DFT-r2SCAN predicts that Sr2BeSi2O7 (P-421m) has a net magnetic moment μ of 0.00 μB per atom. When Tl2MnSnTe4 (I-42m) is measured, the volume is 31.72 Å³/atom (175 K, diffraction). DFT-r2SCAN gives Tl<sub>2</sub>MnSnTe<sub>4</sub> (I-42m) a V/N of 33.4 Å³/atom. DFT-r2SCAN gives the LTT La<sub>2</sub>CoO<sub>4</sub> (101) surface (remark: may be polar) a surface formation energy of 1.15 J/m². DFT-HSE06 predicts that AsPO<sub>5</sub> (P2<sub>1</sub>2<sub>1</sub>2<sub>1</sub>) has a calculated smallest direct band-gap energy E<sub>g</sub>,dir of 4.57 eV. DFT-HSE06 gives Ga<sub>2</sub>Ge<sub>2</sub>S<sub>5</sub> (Pna2<sub>1</sub>) a calculated smallest direct band-gap energy E<sub>g</sub>,dir of 2.89 eV. DFT-r2SCAN gives Lu2AuHg (Fm-3m) a V/N of 22.6 Å³/atom. Experimentally, ZrGeTe4 (Cmc21) has an optical gap of 0.5 eV (roughly, an indirect gap, at room temperature, from a Tauc plot, on bulk flakes). DFT-HSE06 gives ZrGeTe4 (Cmc21) a calculated energy band gap of 0.67 eV. DFT-r2SCAN gives CaMg4Sn2 (P42/mnm) a ΔH<sub>f</sub> of -0.34 eV per atom. DFT-r2SCAN gives CdCr<sub>2</sub>Te<sub>4</sub> (Fd-3m) a ΔH<sub>f</sub> of -0.49 eV per atom. DFT-PBEsol gives SrCo<sub>2</sub>In<sub>9</sub> (P6/mmm) a V/N of 22.6 Å³/atom. r2SCAN+rVV10 predicts that thulium orthoborate (TmBO<sub>3</sub>) (Ama2) (remark: 4f moments left out) has a net magnetic moment μ of 0.00 μB per atom. DFT-PBEsol predicts that Ti<sub>2</sub>Nb<sub>2</sub>C<sub>3</sub> (R-3m) has a B<sub>0</sub> of 246 GPa. DFT-r2SCAN predicts that TiSn<sub>9</sub>O<sub>20</sub> (Cmmm) (temperature: 300) has a lattice thermal conductivity along [001] at room temperature obtained by solving the BTE with r2SCAN force constants of 29.60 W/m·K and a lattice thermal conductivity enhancement on isotopic purification at room temperature (r2SCAN) of 3.68 %. DFT-PBEsol predicts that Sr<sub>4</sub>Cd<sub>3</sub>Tl (I4/mmm) has a phonon contribution to the resistivity at room temperature along the best-conducting axis, including spin-orbit effects of 37.18 uOhm cm, an anisotropy of the resistivity tensor (largest/smallest eigenvalue) with spin-orbit effects of 1.04, a phonon-limited resistivity at 77 K from the Ziman formula, including spin-orbit coupling of 8.57 uOhm cm, a phonon-limited TCR at room temperature with SOC of 0.339 % per K, a τ<sub>Drude</sub> (300 K, SOC) of 10.7 fs and a ħω_p (PBEsol+SOC) of 3.49 eV. Boltzmann equation in r2SCAN+U predicts that nickel(II) orthosilicate olivine has a fraction of the lattice thermal conductivity from wave-like tunneling at room temperature in r2SCAN with a Hubbard U correction of 3.04 % and a mean relative phonon linewidth at room temperature (r2SCAN+U) of 1.3 %. DFT-r2SCAN predicts that BaTe3 (P-421m) has a κ<sub>ph</sub>,a (300 K, r2SCAN BTE) of 0.59 W/m·K, a BTE-calculated b-direction phonon thermal conductivity κ<sub>ph</sub> at room temperature in r2SCAN of 0.59 W/m·K, a lattice thermal conductivity along [001] at room temperature obtained by solving the BTE with r2SCAN force constants of 0.69 W/m·K, a MFP below which phonons contribute 50% of κ<sub>lat</sub> at room temperature (r²SCAN, BTE) of 7.1 nm, a r2SCAN-BTE orientationally averaged lattice thermal conductivity at room temperature in the isotopically pure limit of 0.62 W/m·K and a four-phonon contribution to the total scattering rate of heat-carrying phonons at room temperature (BTE, r2SCAN) of 10.2 %.